1. cubic YSe(100)/cubic Li2Se(110) stack: r²SCAN+rVV10 minimum atom–atom distance between film and substrate 2.63 Å, interfacial dipole 0.0425 eV
2. hexagonal WC(11-20) on wurtzite-stannite Cu2MgSiSe4(010): r²SCAN+rVV10 with HSE06 band edges (remark: this method failed a lab check: a barrier's change between two metals on one substrate) n-SBH 1.36 eV, p-SBH 0.759 eV
3. Ru3La/amorphous HfO2: r2SCAN (remark: a learned potential made the glass) work function of the separated electrode 2.59 eV, work of adhesion W_ad for rigid separation 2.35 J m-2
4. orthorhombic Ca2Sn(100)/cubic BAs(110) stack: r²SCAN+rVV10 work of separation (WoS) 1.08 J m-2, minimum atom–atom distance between film and substrate 2.49 Å, interfacial dipole -2.70 eV
5. cubic LaPt2(111)/cubic MgSe2(100) stack: r²SCAN+rVV10 (remark: this method failed a lab check: work of separation) work of separation (WoS) 3.21 J m-2
6. hexagonal SrAg5(11-21)/hexagonal Ru(0001) stack, coincidence cell 3: r²SCAN+rVV10 work of separation (WoS) 2.65 J m-2, minimum atom–atom distance between film and substrate 2.68 Å, contact potential difference V_CPD -1.42 eV
7. rhombohedral Sb2Se3: r²SCAN+rVV10 formation energy -0.3 eV atom⁻¹ [measured: Sb2Se3 (Pnma): formation enthalpy = -128 kJ/mol (at 298.15 K, by direct synthesis calorimetry)]
8. 1L-ZrS2 contacted by NbC(100): r²SCAN+rVV10 with HSE06 band edges (remark: this method failed a lab check: a barrier's change between two contacts, against spectra) n-SBH 0.304 eV, p-SBH 1.68 eV
9. monolayer MoSe2 on Mo(100): r²SCAN+rVV10 (remark: the sheet didn't stay whole) work of adhesion W_adh for rigid separation 2.24 J m-2, WF of the contact 3.92 eV, vacuum level with the sheet relative to that without it 0.603 eV
10. GaN/Ga0.1875Al0.8125N interface on a (0001) AlN substrate: HSE06 + spin-orbit coupling (remark: this method failed a lab check: barrier for holes) VBO (GaN − Ga0.1875Al0.8125N) 0.787 eV
11. tetragonal LaOF(100)/tetragonal AlGaAs2(100) [zincblende (110)] interface, coincidence cell 4: r²SCAN+rVV10 with HSE06 band edges VBO (LaOF − AlGaAs2) -2.62 eV, CBO (LaOF − AlGaAs2) 2.03 eV
12. Fm-3m Au(110) on Fd-3m Gd2Ti2O7(110): r²SCAN+rVV10 with HSE06 band edges (remark: this method failed a lab check: a barrier's change between two metals on one substrate; 4f levels left out) n-SBH 1.49 eV, p-SBH 3.00 eV
13. P21/c Ca3WO6(10-1) on Pm-3m BaSnO3(110): r²SCAN+rVV10 with HSE06 band edges VBO (Ca3WO6 − BaSnO3) 0.0898 eV, CBO (Ca3WO6 − BaSnO3) 2.12 eV
14. HfSi2O6 (space group C2/c): r2SCAN mean atomic volume 13 Å³ per atom
15. BiCuOTe (space group P4/nmm): PBEsol mean atomic volume 19 Å³ per atom
16. InAs0.875Sb0.125/In0.3125Al0.6875As0.5Sb0.5 on InAs(001): HSE06 + spin-orbit coupling CBO (In0.3125Al0.6875As0.5Sb0.5 − InAs0.875Sb0.125) 1.10 eV, VBO (InAs0.875Sb0.125 − In0.3125Al0.6875As0.5Sb0.5) 0.0796 eV, theoretical energy gap of InAs0.875Sb0.125 0.136 eV, theoretical energy gap of In0.3125Al0.6875As0.5Sb0.5 1.32 eV
17. Si(110)/Mo3Ge interface: r²SCAN with HSE06 band edges n-SBH 0.535 eV, p-SBH 0.584 eV
18. Fm-3m NdSb(100) on I4/mcm KN3(112): r²SCAN+rVV10 minimum atom–atom distance between film and substrate 2.54 Å, interfacial dipole 1.89 eV
19. F-43m AlSb(110) on Fm-3m YN(100): r²SCAN+rVV10 work of separation (WoS) 0.733 J m-2, minimum atom–atom distance between film and substrate 1.92 Å, interfacial dipole 2.02 eV
20. hexagonal Ni3N(0001)/hexagonal BN(0001) stack: r²SCAN+rVV10 minimum atom–atom distance between film and substrate 3.06 Å, interfacial dipole 1.07 eV
21. α-BiNbO4(010)/trigonal Si3N4(10-10) stack: r²SCAN+rVV10 work of separation (WoS) 1.76 J m-2, minimum atom–atom distance between film and substrate 1.61 Å, interfacial dipole -1.65 eV
22. fcc Ag(111)/MAX-phase Ti2AlN(0001) stack, coincidence cell 2: r²SCAN+rVV10 work of separation (WoS) 3.42 J m-2, minimum atom–atom distance between film and substrate 2.79 Å, contact potential difference V_CPD -0.479 eV
23. cubic YSn3: r2SCAN bulk modulus B_0 63 GPa
24. monoclinic Hf2Te(001)/TiSi2(111) (Fddd) stack: r²SCAN+rVV10 work of separation (WoS) 1.21 J m-2, minimum atom–atom distance between film and substrate 2.64 Å, contact potential difference V_CPD -1.02 eV
25. LaOI/PdSe2 bilayer: HSE06 with r²SCAN's spin-orbit shift theoretical energy gap of PdSe2 2.25 eV, theoretical energy gap of LaOI 4.50 eV
26. BeTe(110)/HfSi2 interface: r²SCAN with HSE06 band edges (remark: this method failed a lab check: a barrier's change between two contacts on one III–V crystal; this method failed a lab check: a barrier's change between two nitrides or other such compounds on Si or Ge) n-SBH 1.67 eV, p-SBH 0.734 eV
27. tetragonal Hf3Ge2(111) on wurtz-stannite Cu2ZnSiS4(110): r²SCAN+rVV10 with HSE06 band edges (remark: this method failed a lab check: a barrier's change between two metals on one substrate) n-SBH 1.53 eV, p-SBH 1.17 eV
28. cubic Cs2GeF6(111)/rhombohedral Sb2Te3(0001) stack: r²SCAN+rVV10 work of separation (WoS) 0.171 J m-2, minimum atom–atom distance between film and substrate 3.50 Å, interfacial dipole -0.242 eV
29. R3m InGaZnO4(11-20) on R-3c AlF3(01-12): r²SCAN+rVV10 with HSE06 band edges VBO (InGaZnO4 − AlF3) 3.73 eV, CBO (InGaZnO4 − AlF3) -4.03 eV
30. trigonal TiSe2(0001)/monoclinic BaBiO3(111) stack, coincidence cell 3: r²SCAN+rVV10 minimum atom–atom distance between film and substrate 1.74 Å, interfacial dipole 0.552 eV
31. BaY2F8 (space group C2/m): evGW0 theoretical energy band gap 12.1 eV
32. cubic C(100)/PbFCl-type LaSF(001) stack: r²SCAN+rVV10 work of separation (WoS) 1.75 J m-2, minimum atom–atom distance between film and substrate 1.78 Å